Calculated properties

WC predicts that Cd3Na2Te4 (P-43m) has an E_form of -0.5 eV atom⁻¹.
DFT-PBE predicts that ZrSi2O6 (C2) (+1% uniaxial strain along [100]) has a cell length a of 10.08 Å, a length of lattice vector b of 4.996 Å, a unit-cell parameter c of 5.866 Å, a density of 2.737 g/cc, a mean nearest-neighbour (NN) spacing of 1.670 Å and a shortest Si–neighbor distance in the first coordination shell of 1.630 Å.
PET-MAD-S 1.6+D3(BJ) (machine-learned potential) gives NbO5Ta (Pm) (at a pressure of 1.5 GPa) an average volume per atom of 14 Å3/atom.
DFT-PBEsol predicts that vacancy-ordered double perovskite Br6Rb2Sn (under biaxial strain of +3% in the (110) plane) (remark: without LO-TO splitting) has a top zone-centre optical mode of 211 cm-1.
DFT-PBEsol gives NaBrF (I4/mmm) (remark: doubtful) an average ε_∞ of 2.983 and a polarization-averaged long-wavelength refractive index of 1.727.
In the lab, PbTe (NaCl type, Fm-3m) at ambient pressure shows a longitudinal speed of sound of 2900 m/s. In the lab, PbTe (rock-salt, Fm-3m) at ambient pressure shows a transverse speed of sound of 1610 m/s (ultrasonic). In the lab, PbTe (rocksalt, Fm-3m) at ambient pressure shows a Debye temperature of 168 K (single crystal, calorimetric, thermal relaxation calorimetry). GFN1-xTB (tight binding) gives PbTe (Fm-3m) (at a pressure of 4 GPa) a longitudinal sound velocity v_l (polycrystalline) of 4.347 km s⁻¹, a S-wave velocity of the polycrystalline material of 2.315 km s⁻¹ and a Debye temperature from elastic wave velocities of 250.8 K.
rev-vdW-DF2 predicts that HfO8Si2Zr (I-4m2) has a calculated band gap E_g of 4.7 eV.
PET-OMat-S (machine-learned potential) gives PtS4V (C2/m) (remark: doubtful: it includes the strain energy of another functional's geometry) an E_form of -0.5 eV atom⁻¹.
MACE-MPA-0 (machine-learned potential) gives Nb2S8TiW (Cm) (remark: without LO-TO splitting) a top zone-centre optical mode of 429 cm-1.
DFT-PBEsol gives NbTiV2Si4 (Pmmm) an average volume per atom of 14 Å3/atom.
PBE+U predicts that Cr7PbO12 (R-3) has an average volume per atom of 11 Å3/atom.
DFT-PBEsol predicts that BiCs2O4P (C2) has a calculated smallest direct gap of 1.432 eV.
PBE+U predicts that AsF2MnO2 (C2/c) has a magnetic moment per atom of 0.7 Bohr magnetons per atom.
PET-OMat-S (machine-learned potential) gives Ge2PbSi (P3m1) (constrained to the SnSiGe2 lattice) (remark: without LO-TO splitting) a top zone-centre optical mode of 374 cm-1.
PBE+U gives C4Co4Eu (P42/nmc) a largest on-site spin moment of 6.620 Bohr magnetons.
DFT-PBE predicts that Ag2Cu3NiSn2 (Pm) (-3.6% biaxial strain in the (001) plane) has an average volume per atom of 16 Å3/atom.
DFT (LDA) gives Au4In7Sn (P-43m) (remark: without LO-TO splitting) a top zone-centre optical mode of 168 cm-1.
LAK gives Ni3Zn3GaSb (Amm2) (-2.4% biaxial strain in the (001) plane) an electronic DOS in a window of about ±0.2 eV centered on the Fermi energy of 0.400 states/eV per atom.
PET-OMat-S+D3(BJ) (machine-learned potential) gives BiS2Sb (P3m1) a G_H of 18.95 GPa, a Hill Young's modulus E_H of 49.00 GPa, an elastic tensor component C11 of 81.24 GPa, an elastic tensor component C12 of 30.14 GPa, an elastic tensor component C13 of 27.23 GPa and an elastic tensor component C33 of 42.72 GPa.
HSE06+D3(BJ)-ATM gives Al3Ga2N6Y (Cm) a calculated band gap E_g of 3.7 eV.
MACE-MPA-0 (machine-learned potential) gives AsCd2MgP (P3m1) (under uniaxial strain of +3.6% in the [11-20] direction) an average volume per atom of 22 Å3/atom.
CHGNet 0.3.0 (machine-learned potential) gives GaO6Sc3 (R3) (at a pressure of 10 GPa) an average volume per atom of 11 Å3/atom.
r2SCAN+SOC predicts that Ba2HfPbO6 (P4/mmm) (+1.2% uniaxial strain along [001]) has an elastic strain energy of 1.580 meV/atom and a uniaxial stress (tension positive) of 2.736 GPa.
DFT-PBE predicts that BaS6SnTi2 (P4/mmm) has an average volume per atom of 22 Å3/atom.
PBE+D3(BJ) predicts that MoNbSe8W2 (P3m1) (under biaxial strain of -2.4% in the (0001) plane) has an average volume per atom of 19 Å3/atom.
DFT (r2SCAN) gives elpasolite F6InKRb2 (+3.6% (001) biaxial strain, out-of-plane dimension fixed) a direction-averaged hole mass m_h (harmonic mean) of 2.529 mₑ, an elastic strain energy of 11.50 meV/atom and a mean in-plane stress (negative in compression) of 2.833 GPa.
rev-vdW-DF2 predicts that GeMgO2 (P4mm) has an E_form of -1.8 eV atom⁻¹.
revPBE gives BGaP2 (P-4m2) (remark: without LO-TO splitting) a top zone-centre optical mode of 662 cm-1.
DFT (r2SCAN) predicts that CMo2 (Pbcn) (under uniaxial strain of +3% in the [100] direction) has an electronic DOS in a window of about ±0.4 eV centered on the Fermi energy of 0.586 states/eV per atom.
DFT (r2SCAN) gives Sn2Si3CGe4 (Imm2) a calculated band gap E_g of 0.0 eV.
DFT-PBEsol gives CdMgO4Zn2 (Pm) an effective mass of electrons of 0.16 mₑ.
DFT-PBE predicts that AuCuPdSn (Pmm2) (under biaxial strain of -2.4% in the (100) plane) has an electronic DOS in a window of about ±0.2 eV centered on the Fermi energy of 0.357 states/eV per atom, an elastic strain energy of 9.621 meV/atom and a mean in-plane stress (negative in compression) of -4.126 GPa.